c-boron arsenide, at 12 GPa by DFT-PBEsol -> mean atomic volume 12.6 A^3/atom; vs experiment: BAs (F-43m) at ambient pressure: volume = 13.63 Å³/atom (diffraction)
C$_2$MoNbTa (No. 160) by DFT-PBEsol -> bulk modulus K 290 GPa
Al$_2$CuRh (No. 123) by DFT-PBE -> C13 132.1 GPa, C33 184.7 GPa, C44 100.6 GPa, Hill-averaged Poisson ratio 0.314, polycrystalline longitudinal sound velocity 5.930 km/s, isotropic aggregate V$_S$ 3.090 km/s
P$_2$Sc (No. 191) by DFT-PBEsol -> D(E) averaged from about 0.2 eV below to about 0.2 eV above E$_F$ 0.479 states/eV per atom, average Fermi velocity 8.124 10⁵ m/s, C11 134.5 GPa, C12 135.3 GPa, C13 50.67 GPa, C33 163.2 GPa
Al$_2$RhTa (No. 123) by DFT (r2SCAN) -> Debye temperature from elastic constants 394.3 K
AlAsBN (No. 160) by DFT-PBEsol -> unit-cell edge length a 3.251 Å, c 16.25 Å, crystal density 4.243 g/cm³, mean nearest-neighbor separation 1.791 Å, smallest first-neighbour distance of nitrogen 1.581 Å, first-shell N bond distance (max.) 1.581 Å
BaAlGeH (P3m1), +0.8% uniaxial strain along [0001] by SevenNet-0 (machine-learned potential) -> ΔE vs. the undeformed cell 0.143 meV per atom, uniaxial stress (tension positive) 0.253 GPa
hcp rhenium, at 4 GPa by PET-OMAD-S (machine-learned potential) -> C44 137.6 GPa, Hill-averaged Poisson ratio 0.323, polycrystalline longitudinal sound velocity 4.949 km/s, isotropic aggregate V$_S$ 2.530 km/s, Debye temperature from elastic constants 347.0 K; vs experiment: Re (P63/mmc) at ambient pressure: longitudinal speed of sound = 5.36 km/s (298 K), Debye temperature = 415 K (calorimetric, low-temperature specific heat); Re (hcp, P63/mmc) at ambient pressure: C44 = 168.5 GPa (single crystal, lowest temperature with data), Poisson's ratio = 0.26, transverse speed of sound = 2.93 km/s
ScGaPAs (R3m) by DFT-PBEsol -> computed minimum direct band gap 1.177 eV
ZnTe (F-43m), at 2 GPa by GW (G₀W₀@PBEsol) -> computed minimum direct band gap 2.427 eV; vs experiment: ZnTe (F-43m) at ambient pressure: band gap = 2.26 eV (298 K)
titanium diboride (No. 191), on the lattice of ZrB2 by BLYP -> computed band gap E$_g$ 0.00 eV; vs experiment: unstrained TiB2 (P6/mmm): band gap = 0 eV (a metal, no gap)
Ti2CGe MAX phase (P63/mmc), -0.75% uniaxial strain along [0001] by DFT (r2SCAN) -> mean atomic volume 13.2 A^3/atom
HfZrTiN3 (I4mm) by PET-OMat-S (machine-learned potential) -> mean atomic volume 11.3 A^3/atom
CdHgTe$_2$ (No. 115) by DFT (LDA) -> mixing enthalpy with respect to F$\bar{4}$3m CdTe and F$\bar{4}$3m HgTe 4.314 meV per atom
ZrNi2Si2 (I4/mmm) by DFT (r2SCAN) -> D(E) averaged from about 0.2 eV below to about 0.2 eV above E$_F$ 0.544 states/eV per atom
CMoV (No. 156) by DFT-PBEsol -> C13 150.3 GPa, C33 478.8 GPa, C44 120.8 GPa, direction-averaged Drude plasma frequency 5.144 eV, free-carrier plasma energy in the ab plane 4.881 eV, Drude ħω_p (c-axis component) 5.634 eV